r²SCAN run on Cd17Tl2 (space group R-3m) finished: ρ = 8.59 g/cm^3, energy relative to competing phases = 36 meV per atom, energy of cohesion = 1.14 eV per atom, electronic density of states at the Fermi level N(E_F) = 0.32 per eV per atom
r²SCAN run on OsSn(100) slab (space group P2_13) finished: surface energy per unit area = 1.29 J/m2
HSE run on AgCuHgGeS4 (space group I-4) finished: calculated band gap E_g = 1.07 eV
r²SCAN run on MnFe4Ga (space group P-3m1) finished: largest atomic magnetic moment = 3.28 Bohr magnetons, μ_0M_s = 2.07 T, unsigned degree of spin polarisation at E_F = 24 %, energetic preference for ferromagnetism over the lowest-lying alternative ordering = 60 meV per magnetic atom
r2SCAN+rVV10 run on RaMnS2 (space group Cmcm) finished: ρ = 5.46 g/cm^3, energy relative to competing phases = -27 meV per atom, energy of cohesion = 4.57 eV per atom
r²SCAN run on L12 YAl3(210) slab finished: surface energy per unit area = 1.17 J/m2
r2SCAN, from the Fermi surface run on Y4Au3Ge (space group Pmm2) finished: directionally averaged Drude plasma energy = 2.97 eV
r2SCAN+rVV10 run on In4SbSe3 (space group I4/mmm) finished: net magnetic moment μ = 0.00 μB per atom
r2SCAN+rVV10 run on Ag2CdGeTe2Se2 (space group C2), (100) surface finished: surface energy per unit area = 0.33 J/m2
HSE06+D3 run on Ga2GeTe (space group I-42d) finished: net magnetic moment μ = 0.00 μB per atom
G0W0 from r2SCAN run on Ba3ReN4 (space group Pmn21) finished: G0W0 quasiparticle lifetime of electrons 2 eV above the Fermi level = 2.9 fs, electron λ_inel (2 eV, G₀W₀) = 0.59 nm, electron λ_inel (5 eV, G₀W₀) = 0.3 nm
the Boltzmann equation for a metal (on r2SCAN's electron-phonon coupling, with PBEsol's spin-orbit correction) run on Ta3Se2 (space group I4/mmm) finished: electron λ_mfp (300 K, r2SCAN, any SOC correction applied) = 5.8 nm, phonon contribution to the electrical resistivity at 300 K = 38.44 μΩ cm, electrical resistivity of a square nanowire 8 nm wide at 300 K (r2SCAN, with any SOC correction) = 37.8 μΩ cm, r2SCAN Drude scattering time τ of electrons at 300 K, including any SOC correction = 8.2 fs, ρ_max/ρ_min over directions (r2SCAN, SOC-corrected where applicable) = 17.73, electrical resistivity due to phonon scattering at 300 K in the direction of highest conductivity (r²SCAN plus any spin-orbit coupling correction) = 26.35 μΩ cm
r²SCAN run on Fe5Ga3Ge2 (space group C2/m) finished: volume per atom = 13.0 A^3/atom
r2SCAN with independent particles and HSE06's gap, where absorption reaches 1 per μm run on Na5AsS4Br2 (space group Amm2) (remark: 0.56 eV above the gap) finished: absorption onset (α = 1 μm⁻¹) = 3.79 eV
r²SCAN run on LaRhIn5 (space group P4/mmm) finished: ρ = 8.00 g/cm^3, energy relative to competing phases = -15 meV per atom, energy of cohesion = 3.63 eV per atom, electronic density of states at the Fermi level N(E_F) = 0.33 per eV per atom
r2SCAN+rVV10 run on YMoN3 (space group C2/c) finished: calculated band gap E_g = 2.36 eV
Boltzmann equation in r2SCAN+rVV10 run on Mg2CdTe3 (space group Cc) finished: ratio of largest to smallest principal lattice thermal conductivity at 300 K from the phonon Boltzmann equation at the r²SCAN level = 1.13, minimum over directions of the lattice thermal conductivity κ_l at 300 K from r2SCAN Boltzmann transport = 4.28 W/mK, mean relative phonon linewidth at 300 K (BTE, r2SCAN) = 1.22 %, isotropically averaged lattice contribution to the thermal conductivity at 300 K (vdW-corrected r2SCAN) = 4.48 W/mK
r²SCAN run on MgAg3 (space group I4/mmm) finished: volume per atom = 17.4 A^3/atom; vs expt.: MgAg3 (Pm-3m): volume = 17.34 Å³/atom (diffraction)
Boltzmann equation in PET-MAD, on a structure that the potential relaxed and DFT didn't run on Ca6OS5 (space group C2/m), temperature: 300 finished: MLIP-BTE average phonon linewidth normalized by frequency at 300 K = 16.53 %
r²SCAN run on ZnMnO3 (space group R-3) finished: ω_max(Γ) without LO-TO splitting = 688 cm⁻¹, fraction of the total IR intensity in the strongest line = 65 %, integrated intensity of the strongest infrared band = 2961 km/mol per formula unit, total integrated infrared absorption intensity per unit volume = 93.00 km/mol per Å³, position of the strongest IR band = 481 cm⁻¹
r2SCAN+rVV10 run on orthorhombic InS finished: heat of formation = -0.71 eV per atom; vs expt.: formation enthalpy = -138.1 kJ/mol (298.15 K)
HSE run on Al2Si2O7 (space group C2/c) finished: calculated minimum direct band gap = 7.19 eV
ensemble Monte Carlo (on r2SCAN's valleys corrected by HSE06, with an input set by hand) run on Sn2O3 (space group P2_1/c), bands: hse06, direction: fastest, kelvin: 300, field: 300, length: 50, deformation: 0.5 (remark: with an input chosen by hand) finished: maximum of the electron velocity–field curve = 1.70 10⁷ cm/s, field strength at which the electron drift velocity rises to 90% of its maximum = 280 kV/cm, electron v_d (300 kV/cm) = 1.58 10⁷ cm/s, average electron energy at 300 kV/cm = 0.169 eV, transient electron drift velocity averaged over the initial 50 nm at 300 kV/cm = 1.54 10⁷ cm/s, longitudinal electron mobility (∥ E, Monte Carlo) = 180 cm²/Vs
r2SCAN+rVV10 run on IrGa2 (space group Fddd) finished: heat of formation = -0.35 eV per atom